Compound & Space group & Case & Functional & Remark & Magnetization M [μB/atom] & experiment \\
\hline
CrSnO2 & P63/mmc & spins parallel & MS0 & - & 0.75 & - \\
Ni$_{5}$Al$_{4}$Ru & P3m1 & - & PBEsol+SOC & - & 0.18 & - \\
double perovskite OsLa$_{2}$LiO$_{6}$ & - & - & r2SCAN meta-GGA & - & 0.30 & - \\
B20 MnGe & - & +3% uniaxial strain parallel to [001] & HSE12s & - & 1.60 & unstrained MnGe (B20, P213): saturation moment per atom = 0.95 μB (in a saturating field, 5 K, approximate; field-induced technical saturation above about 13 T, helimagnet, magnetization curves) \\
MgLa2Co2 & Cmmm & -2.4% uniaxial strain along [001] & BEEF-vdW & - & 0.25 & - \\
Fe6GaIn & P4/mmm & on the lattice of Fe6GaAl & DFT (PBEsol) & - & 1.69 & - \\
Zr$_{4}$NiN$_{5}$ & I4/m & - & optB88-vdW & - & 0.14 & - \\
CrBrI2 & Cmcm & - & r2SCAN meta-GGA & not the ground state & 0.75 & - \\
OsRuFe2P4 & Pm & - & DFT-LDA & - & 0.03 & - \\
InCuCo$_{4}$ & F$\bar{4}$3m & - & LDA (VWN) & - & 0.94 & - \\
Gd$_{3}$ZnO & R$\bar{3}$m & in the unit cell of MgGd$_{3}$O & DFT (PBEsol) & - & 0.00 & - \\
CaMnSb2 & P4/nmm & +1.5% biaxial strain in the (001) plane & TASK & - & 0.00 & - \\
Sn$_{2}$FeMn$_{3}$F$_{12}$ & C2 & - & SCAN+rVV10 & - & 1.06 & - \\
V$_{4}$SSe$_{6}$Te & Cm & - & rev-vdW-DF2 & - & 0.29 & - \\
FeCl$_{2}$F$_{6}$ & R$\bar{3}$ & - & LDA+U & - & 0.22 & - \\
CuNpCsS$_{3}$ & Cmcm & +1% uniaxial strain parallel to [010] & DFT (PBEsol) & - & 0.50 & - \\
matlockite-type GdOCl & - & uniaxially strained by +3% along [001], zero transverse strain & r2SCAN meta-GGA & - & 2.33 & - \\
AlRuCrHf & F$\bar{4}$3m & ε$_{biax}$ = +2.4% in the (111) plane & r2SCAN meta-GGA & - & 0.75 & - \\
GaFeMn$_{2}$ & P4/mmm & - & PBEsol+SOC & - & 1.40 & GaFeMn2 (tetragonal Heusler (D0_22-type), I4/mmm): saturation moment per atom = 0.1775 μB (5 K, magnetometry) \\
Fe$_{2}$RuPb$_{3}$O$_{9}$ & P4/mmm & - & LDA+U & - & 0.60 & - \\
Pt$_{3}$Pd$_{3}$Co & R3m & alternating spin-up and spin-down (11$\bar{2}$0) planes & DFT (PBEsol) & - & 0.00 & - \\
MnLaSiN & P4/nmm & uniaxially strained by -3.6% along [001], zero transverse strain & DFT-LDA & - & 0.26 & - \\
CrPd6In & P4/mmm & +1.5% uniaxial strain along [100] & DFT (PBEsol) & - & 0.00 & - \\
Cu$_{4}$Co$_{3}$Fe$_{3}$ & P3m1 & - & vdW-DF2 & - & 1.11 & - \\
Ag$_{3}$Mn & Pm$\bar{3}$m & - & BLYP & not the ground state & 1.06 & - \\
InAgAuCo & I$\bar{4}$m2 & at p = 3 GPa & AM05 & - & 0.00 & - \\
Cs4MoS4 & P-43m & - & HSEsol & - & 0.22 & - \\
Mn2Pd3Ag4Au2 & C2/m & spins alternating (001) planes & SCAN+rVV10 & - & 0.00 & - \\
FeUS3 & Cmcm & - & r2SCAN meta-GGA & doubtful: the cell isn't fully relaxed & 1.20 & - \\
CuFe$_{3}$Si$_{4}$ & R3 & - & rMS-RPBEl & - & 0.15 & - \\
CoRu$_{3}$NbTi$_{3}$ & Amm2 & - & vdW-DF-cx & - & 0.16 & - \\
GaNiCo$_{8}$Ta$_{2}$ & P3m1 & - & DFT (PBEsol) & - & 0.33 & - \\